Compound & Symmetry & System & Functional & Remark & K0 [GPa] & observed \\
\hline
Zn4Te2SSe & C2 & C2 atomic arrangement & Stillinger-Weber (force field) & - & 82 & - \\
PbHgSe2 & R3m & - & PBE+D3(BJ) & - & 24 & - \\
Ga6PN5 & P31m & - & PET-OMAD-S (machine-learned potential) & - & 155 & - \\
Re2AuGa & P4/mmm & - & PET-OMat-S (machine-learned potential) & - & 227 & - \\
CaCd2 & P63/mmc & - & PBEsol & - & 48 & - \\
BiSbSe2Te & R3m & - & PET-OMAD-S+D3(BJ) (machine-learned potential) & - & 48 & BiSbSe2Te (alloy, R-3m): bulk modulus = 46.5 GPa (high-pressure X-ray diffraction) \\
HfNb2Mo3N6 & P-6m2 & P-6m2 atomic arrangement with 17% mixed pairs & PET-OMAD-S (machine-learned potential) & - & 306 & - \\
TiTa3Co8 & P3m1 & - & EAM (force field) & - & 184 & - \\
Ti2VC3 & I4/mmm & - & MACE-MPA-0 (machine-learned potential) & - & 297 & - \\
SnSSe & P3m1 & at the lattice parameters of GeSSe & rev-vdW-DF2 & - & 71 & - \\
In2Al3P2As3 & R3m & - & MACE-MPA-0+D3(BJ) (machine-learned potential) & - & 77 & - \\
ScRh & Pm-3m & at the lattice parameters of YRh & LDA & - & 67 & - \\
CoNi2Al & R-3m & - & EAM (force field) & doubtful: it relaxed to a cell whose proportions differ from the given one's by over 8% & 110 & - \\
marcasite-type RuSb2 & Pnnm & - & rev-vdW-DF2 & - & 111 & - \\
ordered In0.75Al0.25N & P3m1 & - & PBEsol & - & 148 & - \\
Fe3Ni3Cd2C2 & P4mm & - & PET-OMat-S (machine-learned potential) & - & 169 & - \\